{"formula": "NbTaCu2Al4", "sg": "C2", "xc": "MACE-MPA-0 (machine-learned potential)", "cell volume per atom [Å^3/atom]": 15.3}
{"formula": "BaSrGa4 intermetallic", "sg": "P2/m, #10", "xc": "r2SCAN meta-GGA", "cell volume per atom [Å^3/atom]": 27.3}
{"formula": "W3Se2Te4", "sg": "P-6m2, #187", "xc": "rVV10", "cell volume per atom [Å^3/atom]": 25.4}
{"formula": "C18H12P4", "sg": "P-1, #2", "xc": "rVV10", "cell volume per atom [Å^3/atom]": 12.4}
{"formula": "stannite-type Cu2CdSnS4", "case": "-0.5% [110] uniaxial strain", "xc": "SOGGA", "cell volume per atom [Å^3/atom]": 20.5}
{"formula": "beta-As2Te3", "sg": "R-3m, #166", "case": "biaxially strained by +1.5% in the (0001) plane", "xc": "vdW-DF-C09", "cell volume per atom [Å^3/atom]": 28.5, "lab value": "unstrained As2Te3 (C2/m): volume 28.47 Å³/atom (diffraction)"}
{"formula": "ZrBi intermetallic", "sg": "P213, #198", "xc": "HSE06 hybrid DFT", "cell volume per atom [Å^3/atom]": 24.1, "lab value": "ZrBi (Cmcm): volume 24.80 Å³/atom (293 K, diffraction)"}
{"formula": "Sc8C2N2Se3S", "sg": "C2/m, #12", "xc": "SevenNet-l3i5 (machine-learned potential)", "cell volume per atom [Å^3/atom]": 15.8}
{"formula": "SrLaN", "sg": "P4/nmm", "xc": "r²SCANh", "cell volume per atom [Å^3/atom]": 30.8}
{"formula": "Bi2Si2O7", "sg": "C2/m", "case": "+0.5% biaxial strain in the (001) plane", "xc": "MACE-MPA-0 (machine-learned potential)", "cell volume per atom [Å^3/atom]": 14.3}
{"formula": "MnPtSe4", "sg": "C2/m", "xc": "BEEF-vdW", "remark": "doubtful: it relaxed to a cell whose proportions differ from the given one's by over 8%", "cell volume per atom [Å^3/atom]": 24.4}
{"formula": "VNiCoGa intermetallic", "sg": "F-43m, #216", "xc": "N12", "cell volume per atom [Å^3/atom]": 11.6}
{"formula": "Ti3V3MoCo intermetallic", "sg": "R-3, #148", "xc": "DFT (PBEsol)", "cell volume per atom [Å^3/atom]": 14.0}
{"formula": "LaMn2Si2N", "sg": "Cmmm, #65", "case": "-0.5% [100] uniaxial strain", "xc": "DFT (PBEsol)", "cell volume per atom [Å^3/atom]": 13.8}
{"formula": "Pb2Al2O5", "sg": "Immm", "xc": "SOGGA", "cell volume per atom [Å^3/atom]": 20.3}
{"formula": "Ga3PAs2", "sg": "Immm, #71", "xc": "r²SCAN+D4", "cell volume per atom [Å^3/atom]": 17.9}